Calculated properties

WMoO₆ (P4mm), biaxially strained by -1.6% in the (001) plane by PET-OMat-S (machine-learned potential) → lowest optical phonon at the zone centre (negative if imaginary) -107.3 cm⁻¹
CuGaSSe (Pmm2), biaxially strained by +2% in the (001) plane by PET-OMAD-S+D3(BJ) (machine-learned potential) → volume 19.4 Å³ per atom
Hg3SeTe2 (P3m1), -3.6% uniaxial strain along [0001] by HSE06 hybrid DFT → computed smallest direct gap 0.156 eV
Ga2SeS (P-3m1), P-3m1 order with 0% unlike pairs by DFT-LDA (remark: doubtful: it includes the strain energy of another functional's geometry) → energy relative to the P-6m2 order -0.229 meV/atom
AlBNP (P6̄m2), shear strain of +4.5% between the [11̄00] and [112̄0] directions by PBE+D3(BJ) (remark: without LO-TO splitting) → top optical phonon 1028 cm⁻¹
hexagonal YAlO3 (P63/mmc) by GW (G0W0 from PBEsol) → computed smallest direct gap 5.952 eV
Hg₄Te₃Se (P4̄3m), +1.6% uniaxial deformation along [110] by DFT-LDA → density 8.111 g/cm³, mean distance to the nearest neighbour 2.716 Å, shortest distance from Se to its first shell of neighbours 2.672 Å, longest distance from Se to its first shell of neighbours 2.677 Å, mean transverse strain -0.592 %
marcasite-type FeSe₂ (Pnnm), biaxially strained by -1% in the (010) plane by DFT (PBE) → volume 16.4 Å³ per atom [lab value: unstrained FeSe2 (Pnnm): volume 16.48 Å³/atom (50 K, diffraction)]
As4S3Te3 (Immm), on the lattice of Sb4S3Te3 by DFT (PBE) (remark: doubtful: a control may not isolate what it is meant to, or may not be quite as described) → density of states within about 0.2 eV of the Fermi level 0.634 states/eV per atom
HfMoC (P3m1) by r2SCAN meta-GGA (remark: doubtful: it includes the strain energy of another functional's geometry) → energy of formation -0.53 eV per atom
CsNaCd₈Bi₆ (Pmmm) by PET-OMat-S (machine-learned potential) → energy of formation -0.06 eV per atom
CaC2-II (C2/c) by DFT (PBEsol) → density 2.274 g/cm³, mean distance to the nearest neighbour 1.687 Å, lattice constant a 6.530 Å, lattice constant b 4.086 Å, lattice constant c 7.300 Å, β of the conventional cell 106.0 ° [lab value: density 2.17 g/cm³ (II, X-ray density), a = 6.6, b = 4.19, c = 7.31 Å (83 K, on the paper's own axes)]
VSnS₂Se₂ (P6̄m2), at p = 6 GPa by DFT (PBE) → density of states at the Fermi level 0.365 states/eV per atom, spin polarisation near the Fermi level -61.32 %, largest spin moment on one atom 0.900 μB
SiGe (P63/mmc) by LDA (VWN) (remark: doubtful: it includes the strain energy of another functional's geometry) → energy relative to the I-4m2 structure 44.99 meV/atom
CuAlCr₂Se₆ (R3) by DFT (PBE) → density of states within about 0.2 eV of the Fermi level 0.549 states/eV per atom, spin polarisation near the Fermi level 51.14 %, largest spin moment on one atom 2.676 μB
trigonal BaSi₂ (P3̄m1) by revPBE → density of states within about 0.2 eV of the Fermi level 0.327 states/eV per atom, mean Fermi velocity 5.603 10⁵ m/s
AuMn (Pm3̄m) by SCAN (remark: not the ground state) → density of states within about 0.2 eV of the Fermi level 0.400 states/eV per atom, mean Fermi velocity 9.557 10⁵ m/s, spin polarisation near the Fermi level -30.99 %, largest spin moment on one atom 4.026 μB [lab value: AuMn (body-centred tetragonal, c/a < 1, P4/mmm): ordered moment 4.2 μB (for Mn)]
WMoCo₆ (P6̄m2), biaxially strained by +0.8% in the (112̄0) plane by EAM (force field) → volume 12.0 Å³ per atom
CuAu-ordered CuInTe2 (P-4m2) by PET-MAD-S 1.6 (machine-learned potential) → energy of formation -0.37 eV per atom [lab value: CuInTe2 (I-42d): formation enthalpy -107.1 kJ/mol]
zinc-blende GaBi (F4̄3m) by rSCAN → density of states within about 0.2 eV of the Fermi level 0.057 states/eV per atom
Al₂PAs (P4̄m2) by DFT (PBEsol) → lowest optical phonon at the zone centre (negative if imaginary) 114.1 cm⁻¹, mean electronic relative permittivity 8.907, long-wavelength refractive index (mean over directions) 2.984
Ta₃NbC₂N₂ (P3m1), -1% uniaxial deformation along [0001] by PET-OMat-S (machine-learned potential) → volume 13.8 Å³ per atom
Pb₂ZrSnO₆ (R3m), biaxially strained by +1.6% in the (0001) plane by PBE0@PBE (remark: doubtful: the step to a band edge, which was taken from another method's bands, may not hold here) → computed smallest direct gap 5.196 eV
K₃CrF₇ (P4/mbm), AFM, alternating (100) planes by DFT (PBE) (remark: doubtful: the gap is so narrow that the bands may be crossed or inverted) → computed smallest direct gap 0.098 eV
Na₂VSiO₅ (P4/nmm) by PBE+U → energy of formation -2.66 eV per atom
TaNbN₂ (Imm2), biaxially strained by +3% in the (001) plane by DFT (PBEsol) → lattice constant a 2.972 Å, lattice constant b 2.973 Å, lattice constant c 10.08 Å, density 11.26 g/cm³, mean distance to the nearest neighbour 2.249 Å, shortest distance from Nb to its first shell of neighbours 2.262 Å
CoAl (P213) by DFT (PBEsol) → density of states within about 0.2 eV of the Fermi level 0.776 states/eV per atom
FeSi-type RuSi (P2₁3) by DFT (PBE) → volume 13.3 Å³ per atom
Ga₂AsBr (R3m) by DFT-LDA → lowest optical phonon at the zone centre (negative if imaginary) 35.99 cm⁻¹
zinc-blende BP (F4̄3m), biaxially strained by +2.4% in the (001) plane by DFT (PBE) → energy relative to the unstrained cell 15.15 meV/atom, mean in-plane stress, positive in tension 8.411 GPa
NbW₂ReS₈ (Pmm2), -0.8% uniaxial deformation along [001] by rev-vdW-DF2 → hole mass (harmonic mean over directions) 0.770 m_e, energy relative to the unstrained cell 0.803 meV/atom, uniaxial stress, positive in tension -1.724 GPa
W₄MoN₅ (Amm2), +1% uniaxial deformation along [010] by DFT (PBE) → volume 10.4 Å³ per atom